Task: estimate the HSE06 hybrid DFT result for monoclinic Al1 Cs1 Te3 (P2_1/c).
Answer: calculated minimum direct energy gap 2.24 eV and calculated band gap including spin-orbit coupling 2.09 eV

Q: What does r²SCAN+rVV10 give for orthorhombic Na1 Pb3 Te4 (Cmmm)?
A: The magnetic moment is 0.00 Bohr magnetons per atom.

Q: What does the study of a defect (r²SCAN+rVV10, against HSE06's band edges) give for interstitial Cu in In7GaP8 (F-43m)?
A: The defect formation enthalpy at mid-gap EF under the growth conditions most favourable to the defect is 1.00 eV and the interstitial E_f at EF = Eg/2 (elemental chemical potential) is 1.00 eV.

Task: estimate the r²SCAN+rVV10 result for triclinic K1 Sb2 Se4 (P-1).
Answer: ΔEf -0.57 eV per atom

Task: estimate the RPBE result for a (101)-oriented surface of orthorhombic Ca3 Ir1 Zn2 (Pnma).
Answer: hydrogen adsorption energy calculated with the RPBE functional -0.44 eV, oxygen adsorption energy calculated with the RPBE functional -2.20 eV and RPBE adsorption energy difference E_ads(H) − E_ads(O) 1.76 eV

Task: estimate the r2SCAN meta-GGA result for triclinic Ga10 Ge2 O19 (P1).
Answer: magnetic moment 0.00 Bohr magnetons per atom

Q: What does r2SCAN meta-GGA give for hexagonal C3 Ge1 Nb4 (P6_3/mmc)?
A: The equilibrium crystal shape (ECS) elongation is 1.07, the flatness of the equilibrium crystal shape is 1, the Wulff area ratio A_{hkl}/A_total for the dominant form is 32.1 %, the Wulff-shape surface energy Σγ_hkl A_hkl/ΣA_hkl is 2.10 J/m^2, the nanoparticle formation energy (size 5 nm) is -0.402 eV per atom and the ECS sphericity is 0.95.

Q: What does r2SCAN meta-GGA give for tetragonal Be4 Nb1 (I4/mmm)?
A: The density ρ is 4.31 g/cm³, the signed distance to the hull of all other phases (positive above) is 20 meV/atom, the crystal binding energy relative to isolated atoms is 4.55 eV per atom and the Fermi-level density of states is 0.19 per eV per atom.

Q: What does r2SCAN meta-GGA give for tetragonal Ag1 Ni2 Zr2 (P4/mbm)?
A: The bulk modulus is 142 GPa.

Q: What does r²SCAN+rVV10, against HSE06's band edges give for H_i in monoclinic C2 F4 (P2_1/c)?
A: The distance of the deepest charge transition level from the closer band edge is 2.79 eV, the acceptor ionization energy is 3.85 eV and the ΔE_form(H_i, q = +1) at the VBM is 0.76 eV.

Q: What does r²SCAN+rVV10 give for monoclinic Cu1 Sb2 U1 (P2_1/m) (remark: the magnetic order is undecided)?
A: The magnetic moment is 0.66 Bohr magnetons per atom.

Q: What does r2SCAN meta-GGA give for tetragonal Al2 Cr2 Fe1 Mn1 (P4mm)?
A: The ΔEf is -0.12 eV per atom.

Task: estimate the r2SCAN meta-GGA result for a (103)-oriented surface of orthorhombic Mo1 Rh2 (Pnma).
Answer: workfunction 4.71 eV

Q: What does r2SCAN meta-GGA give for the (10-10) surface of Lu3Tl (P63/mmc)?
A: The workfunction is 3.70 eV.

Q: What does r²SCAN+rVV10 give for rhombohedral F6 Sn1 Zn1 (R-3)?
A: The volume is 12.7 Å3/atom.
In the lab, it shows a volume of 13.55 Å³/atom (diffraction).

Q: What does r2SCAN meta-GGA give for hexagonal Sc1 Zr3 (P6_3/mmc)?
A: The bulk modulus is 85 GPa.

Q: What does r2SCAN meta-GGA give for a (011)-oriented surface of orthorhombic Hf2 Rb1 Se6 (Immm)?
A: The workfunction is 5.42 eV.

Task: estimate the HSE06 hybrid DFT result for Y2AgSe (P63/mmc).
Answer: calculated band gap 0.00 eV

Q: What does r2SCAN meta-GGA give for B_i in triclinic Co1 Ni7 Si8 (P-1) (remark: sensitive to the k-mesh)?
A: The B–host binding energy for a single guest atom is -1.73 eV.

Task: estimate the r²SCAN+rVV10 result for the (001) surface of In4SbTe3 (I4/mmm).
Answer: surface energy per unit area 0.41 J/m^2

Task: estimate the r²SCAN+rVV10 result for a (100)-oriented surface of cubic Au1 Ba1 Ga1 (P2_13).
Answer: workfunction 2.84 eV

Q: What does r²SCAN+rVV10 give for rhombohedral Ca1 Ga2 I6 (R3)?
A: The density ρ is 4.37 g/cm³ and the crystal binding energy relative to isolated atoms is 2.85 eV per atom.

Task: estimate the r2SCAN meta-GGA result for Ce2Zr2O7 pyrochlore (remark: the magnetic order is undecided).
Answer: maximum on-site magnetic moment 0.93 Bohr magnetons, Js 0.15 T and energy change from FM to the most stable non-FM ordering 0.0 meV per magnetic atom

Q: What does r²SCAN+rVV10 give for tetragonal Bi2 In1 Sr1 (P4/nmm)?
A: The volume is 31.7 Å3/atom.

Task: estimate the r2SCAN meta-GGA result for orthorhombic Ba1 S3 Sn1 (Pnma).
Answer: ΔEf -1.33 eV per atom

Q: What does r2SCAN meta-GGA give for tetragonal Ga1 Te2 Tl1 (I4/mcm)?
A: The volume is 31.8 Å3/atom.
As measured, it has a volume of 30.48 Å³/atom (diffraction).

Q: What does r2SCAN meta-GGA give for δ-TiH2 (nonmagnetic calculation)?
A: The density ρ is 3.88 g/cm³, the crystal binding energy relative to isolated atoms is 3.66 eV per atom and the Fermi-level density of states is 0.658 per eV per atom.
As measured, TiH2 (fcc, Fm-3m) has a density of 3.75 g/cm³. As measured, TiH2 (phase not stated) has a cohesive energy of 3.59 eV per atom.

Task: estimate the r2SCAN meta-GGA result for hexagonal Ag5 Sr1 (P6/mmm).
Answer: volume 21.6 Å3/atom
In experiments on it, the volume is 21.29 Å³/atom (diffraction).

Q: What does r²SCAN+rVV10 give for hexagonal Li1 Rh1 (P-6m2)?
A: The bulk modulus is 121 GPa.

Q: What does r2SCAN meta-GGA give for monoclinic Cd3 Cu10 S20 Sn5 Zn2 (C2)?
A: The volume is 20.6 Å3/atom.

Q: What does r²SCAN+rVV10, against HSE06's band edges give for Ta on Cu's site in Cu2CdGeTe3Se (Cm)?
A: The defect emission peak energy is 0.34 eV and the classical capture barrier height in the configuration coordinate diagram is 0.44 eV.

Q: What does r²SCAN+rVV10 give for monoclinic Au1 Nb2 Se6 (C2/m)?
A: The bulk modulus is 39 GPa.